DFT results

formula & symmetry & system & theory & remark & result & expt. \\
\hline
Y4SeO2 & R-3m & - & r2SCAN+D3(BJ)-ATM & - & electronic density of states near the Fermi level (within about 0.2 eV) 0.432 states/eV per atom & - \\
Ti2RuNi2Si5 & P4/mmm & - & PET-OMat-S (machine-learned potential) & - & C44 47.00 GPa; Poisson's ratio from the Hill-averaged bulk and shear moduli 0.421; vL (polycrystal) 5.845 km s⁻¹; polycrystalline transverse sound velocity 2.158 km s⁻¹; ΘD (elastic) 310.4 K & - \\
Al3 Cu2 & No. 164 & +1.6% (10-10) biaxial strain, out-of-plane dimension fixed & HSE & - & calculated band gap 0.00 eV & - \\
H1 Li2 P1 S4 & No. 1 & under uniaxial strain of -3% in the [100] direction & PET-MAD-S 1.6+D3(BJ) (machine-learned potential) & - & cell volume per atom 18.2 Å^3/atom & - \\
HfCu2Zn & P4/mmm & - & BEEF-vdW & without LO-TO splitting & ω_max(Γ) 182 cm⁻¹ & - \\
Ga1 Li1 Se4 Sn1 & No. 5 & - & PET-OMAD-S (machine-learned potential) & - & cell volume per atom 25.6 Å^3/atom & - \\
In3 N7 Sc4 & No. 139 & - & DFT-LDA & - & calculated minimum direct energy gap 0.493 eV & - \\
HfNi3 & Pmmn & on the lattice of NbNi3 & r2SCAN+rVV10 & - & electronic density of states near the Fermi level (within about 0.2 eV) 0.443 states/eV per atom & - \\
Ge1 Ra2 Si1 Sr2 & No. 115 & - & HSE & - & calculated minimum direct energy gap 0.376 eV & - \\
BaNiO3 (barium nickel trioxide) & No. 186 & under biaxial strain of +1% in the (10-10) plane & HSE & - & calculated minimum direct energy gap 3.144 eV & - \\
Ge1 O4 Ti1 & No. 119 & - & HSE & - & E_form -2.41 eV/atom & - \\
Al1 Co2 Ga1 Hf2 Ir2 & No. 115 & under biaxial strain of -2.4% in the (001) plane & MACE-MPA-0 (machine-learned potential) & - & strain energy Es 4.147 meV atom⁻¹; average of the two in-plane principal stresses (tension taken as positive) -1.607 GPa & - \\
2H-WTe2 & P63/mmc & at 3 GPa & LAK & - & median energy of optical transitions 3.775 eV & - \\
Hf1 Se4 Sn1 & No. 2 & P-1 ordering, 50% unlike pairs & rVV10 & - & cell volume per atom 27.1 Å^3/atom & - \\
Ir5CoAl4 & P4/mmm & - & PET-OMat-S (machine-learned potential) & - & Hill-averaged shear modulus GH 110.6 GPa; isotropic Young's modulus in the Voigt–Reuss–Hill (VRH) scheme 285.9 GPa; C11 357.3 GPa; C12 155.3 GPa; C13 182.5 GPa; C33 311.3 GPa & - \\
Ge2 O6 Sn1 & No. 162 & - & MACE-MPA-0 (machine-learned potential) & - & compression modulus 191 GPa & - \\
Pt1 Sc3 Zn2 & No. 164 & - & PET-OMat-S (machine-learned potential) & - & E_form -0.70 eV/atom & - \\
Bi2 Ir1 & No. 12 & - & SevenNet-l3i5 (machine-learned potential) & - & E_form -0.01 eV/atom & - \\
Au1 Co2 Cu1 Sn4 & No. 164 & - & GGA-PBEsol & without LO-TO splitting & ω_max(Γ) 245 cm⁻¹ & - \\
Au2 Ni7 & No. 189 & - & WC & - & magnetic moment 0.46 Bohr magnetons per atom & - \\
Ag1 Br2 Cl2 Tl1 & No. 8 & - & DFT-LDA & doubtful & directionally averaged hole effective mass (harmonic mean) 1.474 m_e & - \\
Se (elemental selenium) & No. 4 & - & rev-vdW-DF2 & doubtful & cell volume per atom 27.0 Å^3/atom & Se (P21/c): volume 30.28 Å³/atom (diffraction) \\
La5 P6 Sc1 & No. 12 & - & PET-OMAD-S (machine-learned potential) & - & Hill-averaged shear modulus GH 25.25 GPa; isotropic Young's modulus in the Voigt–Reuss–Hill (VRH) scheme 68.11 GPa; Poisson's ratio from the Hill-averaged bulk and shear moduli 0.348; vL (polycrystal) 4.651 km s⁻¹; polycrystalline transverse sound velocity 2.243 km s⁻¹; ΘD (elastic) 255.0 K & - \\
Co2 Hf1 Si2 & No. 139 & under uniaxial strain of +1% in the [110] direction & MVS & - & electronic density of states near the Fermi level (within about 0.2 eV) 0.570 states/eV per atom & - \\